{"compound": "Tm2NiGa5Sn2", "space_group": "#99", "method": "GGA-PBE", "lattice constant a [Å]": 4.374, "lattice constant c [Å]": 10.75}
{"compound": "α-Cs3Sb2Cl9", "space_group": "#150", "system": "at 4 GPa", "method": "LAK", "calculated band gap [eV]": 2.3, "expt.": "Cs3Sb2Cl9 (P321) at ambient pressure: optical gap 2.86 eV (single crystal, 295 K, UV-vis absorption edge)"}
{"compound": "Pb2YInSe5", "space_group": "#36", "method": "MACE-MPA-0 (machine-learned potential)", "volume [Å³ per atom]": 30}
{"compound": "Sc5In2N7", "space_group": "#71", "system": "-2.4% uniaxial strain along [100]", "method": "PET-OMAD-S (machine-learned potential)", "volume [Å³ per atom]": 11}
{"compound": "RuO2", "space_group": "Pa-3", "method": "GGA-PBE", "density of states within about 0.4 eV of the Fermi level [states/eV per atom]": 0.491}
{"compound": "TiSi", "space_group": "#65", "method": "LDA", "bulk modulus [GPa]": 151}
{"compound": "inverse spinel Mg2SnO4", "space_group": "#74", "method": "GGA-PBE", "shear modulus (Hill average) [GPa]": 67.51, "Young's modulus (Hill average) [GPa]": 172.7, "Poisson's ratio (Hill average)": 0.279, "longitudinal speed of sound in a polycrystal [km/s]": 6.927, "transverse speed of sound in a polycrystal [km/s]": 3.835, "expt.": "Mg2SnO4 (spinel, Fd-3m): longitudinal speed of sound 6.83 km/s (polycrystal), transverse speed of sound 3.91 km/s (polycrystal)"}
{"compound": "AuCo4GaS8", "space_group": "#216", "method": "GGA-PBE", "remark": "without LO-TO splitting", "top optical phonon [cm⁻¹]": 421}
{"compound": "CsGeFI2", "space_group": "#6", "method": "GGA-PBEsol", "remark": "doubtful", "mean electron mass [electron masses]": 0.20}
{"compound": "Sr3SiS", "space_group": "P3m1", "system": "at 2 GPa", "method": "PBE+SOC", "volume [Å³ per atom]": 32}
{"compound": "InGaAl2O6", "space_group": "#8", "system": "+3% biaxial strain in the (010) plane", "method": "GGA-PBE", "hole mass (harmonic mean over directions) [m_e]": 3.872}
{"compound": "Nb2W2S7Se", "space_group": "P3m1", "system": "-3% uniaxial strain along [1-100]", "method": "rev-vdW-DF2", "density of states within about 0.4 eV of the Fermi level [states/eV per atom]": 0.370}
{"compound": "Sc3Al2N5", "space_group": "R-3m", "system": "+1% biaxial strain in the (11-20) plane", "method": "GGA-PBE", "volume [Å³ per atom]": 10}
{"compound": "NaFeAs", "space_group": "P4/nmm", "system": "+2% uniaxial strain along [001], other dimensions held", "method": "PET-OMat-S (machine-learned potential)", "lowest optical phonon at the zone centre (negative if imaginary) [cm⁻¹]": 119.4}
{"compound": "L12 NiAu3", "space_group": "#221", "method": "GGA-PBEsol", "lattice constant a [Å]": 3.970, "density [g/cm³]": 17.24, "mean distance to the nearest neighbour [Å]": 2.807, "shortest distance from Au to its first shell of neighbours [Å]": 2.807, "longest distance from Au to its first shell of neighbours [Å]": 2.807}
{"compound": "GaCuS2", "space_group": "#156", "method": "GGA-PBEsol", "remark": "without LO-TO splitting", "top optical phonon [cm⁻¹]": 387, "expt.": "GaCuS2 (chalcopyrite, I-42d): highest zone-centre phonon 372 cm⁻¹ (Raman spectroscopy)"}